Simulation summary

At the DFT-PBEsol level, ScYP2O8 (space group I-4m2) shows a longitudinal wave velocity of the polycrystalline aggregate of 7.870 km/s, a transverse acoustic velocity vT in polycrystalline form of 4.217 km/s and a Debye temperature from elastic constants of 626.9 K.
At the PET-OMAD-S (machine-learned potential) level, antifluorite Li2O shows a mean phonon thermal conductivity κph at a temperature of 300 K of 18.05 W/m-K and an isotopically pure lattice thermal conductivity κ_pure at 300 K, averaged over x, y and z of 18.57 W/m-K.
At the DFT (r2SCAN) level, δ-TiH2 (space group Fm-3m) shows a volume per atom of 7.1 Å3/atom. Experiment gives it a volume of 7.25 Å³/atom (diffraction).
At the mBJ level, InBN2 (space group P-4m2) (+1% biaxial strain in the (110) plane) shows a computed minimum direct energy gap of 1.518 eV.
At the DFT (r2SCAN) level, hexagonal close-packed Lu (-2% uniaxial strain along [0001]) shows a DOS near EF (about ±0.2 eV) of 1.563 states/eV per atom, an average vF of 3.279 10⁵ m/s, a directionally averaged bare plasma frequency of 4.260 eV, an ωp (basal plane) of 3.572 eV, a c-axis Drude plasma frequency of 5.377 eV and a directionally averaged resistivity–mean free path product of 9.934 10⁻¹⁶ Ω m².
At the DFT-PBEsol level, TaSiC2 (space group P3m1) shows a heat of formation of 0.10 eV/atom.
According to DFT-PBE, wurtzite AlN (space group P63mc) (+2.4% uniaxial strain along [1-100]) has an E_strain of 5.745 meV per atom and a uniaxial stress σ (positive in tension) of 7.492 GPa.
At the DFT-PBEsol level, Heusler HfNi2Al (space group Fm-3m) (on the lattice of HfNi2Ga) shows a DOS near EF (about ±0.2 eV) of 0.706 states/eV per atom, an average vF of 3.940 10⁵ m/s and a maximum spin magnetic moment on a single atom of 0.000 μB.
According to DFT-PBEsol, W3Ag (space group Cmmm) has a heat of formation of 0.32 eV/atom.
At the MEAM (force field) level, Li (space group Fm-3m) shows a volume per atom of 21.3 Å3/atom. As measured, it has a volume of 21.35 Å³/atom (diffraction).
At the PET-MAD-S 1.6 (machine-learned potential) level, MoTiN2 (space group Imm2) (-2.4% biaxial strain in the (001) plane) shows a volume per atom of 9.4 Å3/atom.
According to DFT-PBE, AlB2-type TaB2 (space group P6/mmm) (at 8 GPa) has a volume per atom of 9.0 Å3/atom. In the lab, TaB2 (P6/mmm) at ambient pressure shows a volume of 8.81 Å³/atom (diffraction).
At the hybrid DFT (HSE06) level, 2H-InCuO2 (at 4 GPa) shows a computed minimum direct energy gap of 2.783 eV.
According to DFT (LDA), galena (PbS) (space group Fm-3m) (at 3 GPa) has a bulk elastic modulus of 78 GPa. As measured, PbS (Fm-3m) at ambient pressure has a bulk modulus of 52.9 GPa.
At the DFT-PBEsol level, Al6P5N (space group P31m) shows a reciprocal of the direction-averaged inverse hole effective mass of 0.428 m0, a G_VRH of 49.33 GPa, a Hill-averaged Young's modulus of 126.8 GPa, a highest Γ-point phonon frequency of the simulation cell of 602.9 cm⁻¹, an excess enthalpy over a mechanical mixture of P63mc AlN and P63mc AlP of 72.94 meV per atom and a ν (Hill average) of 0.285.
According to DFT-PBEsol, NbTiB (space group P3m1) has a heat of formation of -0.25 eV/atom.
At the DFT-PBEsol level, AlLaGe (space group I41md) (+2.4% biaxial strain in the (001) plane) (remark: doubtful) shows an ab-plane electron-phonon resistivity at 300 K of 46.02 uOhm cm, a 300 K lattice-scattering resistivity along c of 74.63 uOhm cm, a λep of 0.119 and a 300 K electron mean free path of 15.37 nm. When unstrained AlLaGe (body-centred tetragonal, LaPtSi type, I41md) is measured, the resistivity is 68 μΩ cm (single crystal, 300 K).
At the WC level, GeSi3 (space group P3m1) (-0.8% biaxial strain in the (0001) plane) shows a computed band gap Eg of 0.39 eV.
At the DFT (r2SCAN) level, AuIn2 (space group Fm-3m) (+0.8% biaxial strain in the (001) plane) shows an electron-phonon resistivity at 300 K of 8.1 uOhm cm. In experiments on unstrained AuIn2 (Fm-3m), the resistivity is 8 μΩ cm (295 K, quoted from Jan et al.).
At the r²SCAN+rVV10 level, fluorite-type SrF2 shows a lowest zone-centre optic mode frequency (negative when imaginary) of 232.5 cm⁻¹.
According to DFT-PBE, VTa2B6 (space group R-3m) has a longitudinal wave velocity of the polycrystalline aggregate of 7.580 km/s, a transverse acoustic velocity vT in polycrystalline form of 4.566 km/s and a Debye temperature from elastic constants of 726.6 K.
At the PET-OMAD-S (machine-learned potential) level, Cd2MgS3 (space group I-4m2) shows a mean phonon thermal conductivity κph at a temperature of 300 K of 8.769 W/m-K, a phonon thermal conductivity perpendicular to the c-axis at 300 K of 9.394 W/m-K and an isotopically pure lattice thermal conductivity κ_pure at 300 K, averaged over x, y and z of 9.005 W/m-K.
According to HSE06@PBE, Al3GaN4 (space group P-4m2) (+3% uniaxial strain along [001]) has a computed minimum direct energy gap of 4.598 eV. In experiments on Al0.75Ga0.25N (alloy, wurtzite, P63mc), the band gap is 5.25 eV (film, 300 K, deep-UV photoluminescence).
At the DFT-PBEsol level, tetragonal BaO2 (space group I4/mmm) shows a computed minimum direct energy gap of 2.096 eV.